{"compound": "orthorhombic LiSb3O4Br2", "space_group": "Amm2", "system": "on the lattice of LiSb3O4Cl2", "method": "DFT-HSE06", "Debye temperature ΘD from the average sound velocity [K]": 316.1}
{"compound": "monoclinic Zn4S2SeTe", "space_group": "Pm", "system": "-2.4% biaxial strain in the (001) plane, other dimensions held", "method": "DFT-HSE06", "computed band-gap energy [eV]": 1.69}
{"compound": "AgZnCdTlS4", "space_group": "Aem2", "method": "DFT-PBEsol", "remark": "doubtful: the gap is so narrow that the bands may be inverted", "hole effective mass (harmonic mean over directions) [m_0]": 0.128}
{"compound": "cubic dicesium cerium hexachloride", "space_group": "Fm-3m", "method": "DFT-PBEsol", "mean atomic volume [Å³ per atom]": 32.7, "measured": "Cs2CeCl6 (P-3m1): volume 32.48 Å³/atom (diffraction)"}
{"compound": "orthorhombic Hg2Sn2STe3", "space_group": "Pmmm", "system": "on the lattice of Pb2Sn2STe3", "method": "TASK", "average DOS within approximately ±0.2 eV of the Fermi level [states/eV per atom]": 0.335}
{"compound": "rhombohedral Co2CrGaO6 (cobalt chromium gallium oxide)", "space_group": "R3", "system": "+0.8% biaxial strain in the (0001) plane", "method": "HSE03", "largest local spin magnetic moment μ_spin [μ_B]": 2.823, "median photon energy hν for optical transitions [eV]": 4.333}
{"compound": "orthorhombic In3Al2AsSb4", "space_group": "Imm2", "method": "mTASK", "hole effective mass (harmonic mean over directions) [m_0]": 0.154, "median photon energy hν for optical transitions [eV]": 4.457}
{"compound": "V12Cr2SiGe", "space_group": "Fm-3", "method": "DFT-PBEsol", "mean atomic volume [Å³ per atom]": 12.8}
{"compound": "hexagonal chromium monosulfide", "space_group": "P6_3/mmc", "system": "+2.4% biaxial strain in the (0001) plane, other dimensions held", "method": "DFT-PBEsol", "elastic strain energy [meV atom⁻¹]": 10.13, "direction-averaged in-plane stress σip (positive for tension) [GPa]": 5.046}
{"compound": "orthorhombic Ga4Al3P2As5", "space_group": "Imm2", "method": "DFT-HSE06", "mean atomic volume [Å³ per atom]": 22.1}
{"compound": "tetragonal Pb5MgSe3S3", "space_group": "P4/mmm", "method": "DFT-r2SCAN", "remark": "doubtful", "direction-averaged optical dielectric constant": 13.47, "direction-averaged n(0)": 3.670}
{"compound": "tetragonal Co-Ni-Cu compound CoNi3Cu4", "space_group": "P4mm", "method": "DFT-r2SCAN", "magnetic moment per atom [Bohr magnetons per atom]": 0.44}
{"compound": "plutonium(III) bromide", "system": "2D slab", "method": "PBEsol+U", "largest local spin magnetic moment μ_spin [μ_B]": 5.106}
{"compound": "orthorhombic CdSnMg2O4 (cadmium tin magnesium oxide)", "space_group": "Pmm2", "method": "rev-vdW-DF2", "mean atomic volume [Å³ per atom]": 16.7}
{"compound": "Sc2CuGe3", "space_group": "P-6m2", "method": "DFT-PBEsol", "mean atomic volume [Å³ per atom]": 16.8}
{"compound": "cubic Zr-Fe-Pt compound ZrFePt4", "space_group": "F-43m", "method": "DFT-PBEsol", "mean atomic volume [Å³ per atom]": 16.4}
{"compound": "orthorhombic YHfNO2", "space_group": "I2_12_12_1", "method": "DFT-r2SCAN", "ΔEf [eV/atom]": -3.17}
{"compound": "orthorhombic Cd3Be2Se5 (cadmium beryllium selenide)", "space_group": "Imm2", "method": "DFT-r2SCAN", "incompressibility [GPa]": 61}
{"compound": "rhombohedral TiW3S6Se2", "space_group": "R-3m", "method": "AM05", "mean atomic volume [Å³ per atom]": 17.8}
{"compound": "ScWNi", "space_group": "Imma", "method": "MGGAC", "magnetic moment per atom [Bohr magnetons per atom]": 0.25}
{"compound": "EuCl3", "space_group": "P63/m", "method": "DFT-PBEsol", "average DOS within approximately ±0.2 eV of the Fermi level [states/eV per atom]": 2.167, "spin polarization near the Fermi level [%]": 98.90, "largest local spin magnetic moment μ_spin [μ_B]": 6.158}
{"compound": "AlB2-type NbB2", "space_group": "P6/mmm", "method": "MACE-MPA-0 (machine-learned potential)", "mean atomic volume [Å³ per atom]": 9.5}
{"compound": "CrTe2", "system": "sheet", "method": "DFT-HSE06", "magnetic moment per atom [Bohr magnetons per atom]": 0.96}
{"compound": "monoclinic Na2BiSbO4", "space_group": "C2", "method": "DFT-PBEsol", "remark": "doubtful", "ε(0)": 16.8}